{"formula": "SrHfF6", "sg": "R-3m", "xc": "r2SCAN", "volume [Å³/atom]": 14.1, "measured": "SrHfF6 (P21/c): volume 15.94 Å³/atom (293 K, diffraction)"}